DFT results

Compound & Space group & Case & experiment & Theory & Remark & Result \\
\hline
SrCu2O2 & I41/amd & +3% biaxial strain in the (001) plane & - & PBE & - & average volume per atom 15.8 A^3/atom \\
La4CuAlO8 & C2/m & - & - & r2SCANh & - & computed VBM–CBM gap 1.24 eV \\
tetragonal Li2SrGeS4 & I-42m, #121 & biaxial ε_∥ = +1.6%, (001) plane & - & GLLB-SC & - & hole eff. mass (directional harmonic avg.) 0.815 m_e \\
cubic Cu2Se & Pn-3m, #224 & - & - & PBE & doubtful & bulk elastic modulus 50 GPa \\
LaScO3 & P3m1 & at 8 GPa & LaScO3 (Pnma) at ambient pressure: volume = 13.31 Å³/atom (diffraction) & MACE-MPA-0 (machine-learned potential) & - & average volume per atom 13.4 A^3/atom \\
hexagonal HgZnS2 & P63mc, #186 & - & - & PBE0 & - & computed VBM–CBM gap 1.83 eV \\
tetragonal Fe2CoNi & P4/mmm, #123 & -2.25% equibiaxial strain in (001), other strain components zero & - & MEAM (force field) & - & energy difference ΔE with respect to the unstrained lattice 15.71 meV atom⁻¹; average in-plane stress (tensile positive) -10.24 GPa \\
orthorhombic HfZrO4 & Cmmm, #65 & - & - & PBEsol & - & formation energy from the elements -3.48 eV per atom \\
rhombohedral Ni3CuAl4 & R-3m, #166 & biaxial ε_∥ = +2%, (0001) plane & - & SevenNet-l3i5 (machine-learned potential) & - & average volume per atom 12.6 A^3/atom \\
hexagonal MoTaN2 & P-6m2, #187 & - & - & LDA & doubtful: it includes the strain energy of another functional's geometry & formation energy from the elements -0.94 eV per atom \\
SnPbSi4Ge6 & Pm & -3% biaxial strain in the (010) plane & - & PBE & - & average DOS within approximately ±0.4 eV of the Fermi level 0.062 states/eV per atom; energy difference ΔE with respect to the unstrained lattice 19.68 meV atom⁻¹; average in-plane stress (tensile positive) -4.295 GPa \\
orthorhombic HfZrNbN3 & Imm2, #44 & biaxial ε_∥ = +2.25%, (100) plane & - & MS2 & - & average DOS within approximately ±0.2 eV of the Fermi level 0.361 states/eV per atom \\
trigonal In3GaTeSe3 & P3m1, #156 & biaxial ε_∥ = -1.2%, (0001) plane & - & PET-OMat-S+D3(BJ) (machine-learned potential) & - & average volume per atom 28.9 A^3/atom \\
hexagonal MgCu2 & P6/mmm, #191 & - & MgCu2 (Fd-3m): volume = 14.42 Å³/atom (diffraction) & r2SCAN & - & average volume per atom 14.1 A^3/atom \\
hexagonal K5AgTe3 & P-62m, #189 & - & - & PBEsol & - & crystal density 2.980 g cm⁻³; mean NN distance 3.119 Å; lattice constant a 9.381 Å; length of lattice vector c 5.017 Å; mean radius of the first coordination shell around the tellurium site 2.740 Å \\
trigonal Ga4TeSe3 & P3m1, #156 & uniaxial ε_[1-100] = -2.25%, ε_⊥ = 0 & - & HSE06@PBE & - & computed E_g^dir 1.132 eV \\
orthorhombic CaPbTi2O5S & Amm2, #38 & - & - & PBE & - & formation energy from the elements -2.45 eV per atom \\
rhombohedral HfAlC2 & R-3m, #166 & biaxial ε_∥ = +2%, (0001) plane & - & PBEsol & - & computed VBM–CBM gap 0.00 eV \\
rock-salt LiBr & Fm-3m & at 0.5 GPa & LiBr (Fm-3m) at ambient pressure: melting point = 823 K (evaluated literature value) & r2SCAN & - & melting temperature 863.0 K \\
tetragonal LiTaO3 & P4/mbm, #127 & - & LiTaO3 (R3c): volume = 10.56 Å³/atom (diffraction) & PBEsol & - & average volume per atom 11.3 A^3/atom \\
rhombohedral NiO & R-3m, #166 & - & ordered moment = 1.8 μB (NaCl type, rhombohedrally distorted, for Ni) & AM05+U & - & largest on-site spin moment 1.669 Bohr magnetons \\
monoclinic Li2ScAsS4 & C2/m, #12 & - & - & PBE & - & formation energy from the elements -1.18 eV per atom \\
tetragonal CrTiCN & P4/mmm, #123 & - & - & MACE-MPA-0 (machine-learned potential) & - & lowest ω_opt(Γ) (< 0 if imaginary) 158.1 1/cm \\
ZrGe2SiO8 & Cmmm & - & - & HSE06@PBE & - & computed E_g^dir 4.043 eV \\